DFT results

Compound, Symmetry, Case, Method, Remark, Result, measured
MgPd2, "Pnma, No. 62", H(i) center, r2SCAN meta-GGA, -, change of the cell's net moment with one H atom added 0.00 μB, -
Pd4GaGe3, Cm, (110) surface, r2SCAN meta-GGA, -, surface energy 0.98 J/m², -
Zr4N5, "C2/m, No. 12", Ga(i) center, r2SCAN meta-GGA, -, change of the cell's net moment with one Ga atom added 0.00 μB, -
Ba3Ta5O15, P4/mbm, (101) surface, r2SCAN meta-GGA, -, work function 2.39 eV, -
Cu3Mn3Te8, "R-3m, No. 166", -, r2SCAN+rVV10, -, volume 24.8 Å³ per atom, -
ZrGe2, Fddd, -, r2SCAN meta-GGA, -, density 7.24 g/cm³; energy above competing phases 90 meV/atom; cohesive energy 5.02 eV/atom; states at Fermi level 0.33 per eV per atom, -
In8W(PF6)7F6, "P-1, No. 2", -, r2SCAN meta-GGA, the magnetic order is undecided, net magnetic moment 0.02 μB per atom, -
KC3O4N3, "P2_1/m, No. 11", -, r2SCAN meta-GGA, -, formation energy -0.53 eV per atom, -
Y3Pd2In3 (130) surface, "Cmcm, No. 63", -, r2SCAN meta-GGA, -, surface energy 1.07 J/m², -
fluorite-type LuH2, Fm-3m, -, r2SCAN meta-GGA, -, volume 10.4 Å³ per atom, volume = 10.62 Å³/atom (diffraction)
CdGa2Se2S2, "C2, No. 5", -, r2SCAN meta-GGA, -, shear modulus 22 GPa; Young's modulus 57 GPa, -
Sr3Lu4O9, R32, "neutral O vacancy, O-rich", r2SCAN meta-GGA, -, formation energy 6.55 eV, -
K2ZnTiO4, "Pca2_1, No. 29", -, r2SCAN meta-GGA, -, formation energy -2.39 eV per atom, -
silver thioarsenate, "Pmn2_1, No. 31", -, HSE06 hybrid DFT, -, net magnetic moment 0.00 μB per atom, -
HfZrP, "Pnnm, No. 58", -, r2SCAN meta-GGA, -, shear modulus 81 GPa; Young's modulus 206 GPa, -
MnCo3, "Fm-3m, No. 225", -, r2SCAN meta-GGA, -, formation energy -0.10 eV per atom, -